Computed values

Compound & Symmetry & System & Method & Computed band gap [eV] & experiment \\
\hline
B1 magnesium monoxide & - & - & HSE06 & 6.5 & band gap = 7.8 eV (direct) \\
Li₂Mo₆P₃Cl₃ & Pm, #6 & - & HSE06@PBE & 0.2 & - \\
PbSnO₂ & P4/nmm, #129 & sheet, 3 layers & HSE06@PBE & 1.5 & - \\
GaS & P63mc & sheet, 3 layers & HSE06@PBE & 2.6 & GaS (2H hexagonal, P63/mmc): band gap = 2.7 eV (few layers, 5 layers, spectroscopic imaging ellipsometry) \\
beta-trisilicon tetranitride & P6₃/m, #176 & - & HSE06@PBE & 5.7 & Si3N4 (amorphous): band gap = 5.0 eV (stoichiometric) \\
boehmite (HAlO₂) & Cmc2₁, #36 & sheet, 3 layers & r²SCAN+rVV10 & 5.2 & - \\
Mg₄Sn₂SiGeN₈ & P1, #1 & - & r2SCAN & 2.6 & - \\
cubic zinc monosulfide & - & - & PBE & 2.2 & band gap = 3.68 eV (cubic, 298 K) \\
Al₂AsP & P-4m2, #115 & - & HSE06 & 1.9 & - \\
(100)-oriented SrCu₂O₃ surface & Cmmm, #65 & 5.9 Å film & WC & 0.0 & - \\
SiO2 & Pna21 & (010) surface, 7.1 Å film & HSE06@PBE & 5.5 & bulk SiO2 (phase not stated): band gap = 9.0 eV (indirect) \\
Cs₂O (dicesium oxide) & R-3m, #166 & (11-20) slab, 12.8 Å film & PBE0@PBE & 2.5 & Cs2O (R-3m): band gap = 2.1 eV (n-type, approximate) \\
Ta2O5 & Cmmm & - & r2SCAN & 2.7 & Ta2O5 (phase not stated): band gap = 4.0 eV \\
ZrTa2C3 & P21/m & (100) surface, 16.6 Å film & PBEsol & 0.0 & - \\
SnO & Pmn21 & - & PBE+D3(BJ) & 1.3 & SnO (P4/nmm): band gap = 0.7 eV (indirect, approximate) \\
(110)-oriented B1 lanthanum monoselenide surface & - & 6.4 Å film & r2SCAN & 0.0 & bulk LaSe (NaCl type, Fm-3m): band gap = 0 eV (a metal, no gap) \\
(11-20)-oriented TaWMo surface & P3m1, #156 & 4.5 Å film & PBEsol & 0.0 & - \\
BN (boron nitride) & P-6m2, #187 & sheet, 4 layers & r²SCAN+rVV10 & 4.9 & BN (P-6m2): optical gap = 5.83 eV (film, 1 layer, UV-vis absorption) \\
(11-20)-oriented Hg₄ZnS₅ surface & R3m, #160 & 6.2 Å film & HSE06+D4 & 1.9 & - \\
FeAl (iron monoaluminide) & Pm-3m, #221 & (110) slab, 8.0 Å film & LDA & 0.0 & bulk FeAl (Pm-3m): band gap = 0 eV (metallic, no gap) \\
MnP-type PdSi & Pnma & (001) surface, 12.1 Å film & RPBE & 0.0 & bulk PdSi (B31, Pnma): band gap = 0 eV (a metal, no gap) \\
Ni₂SiO₄ (dinickel orthosilicate) & Fd-3m, #227 & - & PW91 & 1.0 & - \\
Co (cobalt metal) & Fm-3m, #225 & (111) slab, 16.0 Å film & PW91 & 0.0 & bulk Co (A1, Fm-3m): band gap = 0 eV (metallic, no gap) \\
monoclinic HfO2 & P21/c & (001) surface, 7.8 Å film & LDA & 4.1 & bulk HfO2 (monoclinic, P21/c): band gap = 5.8 eV \\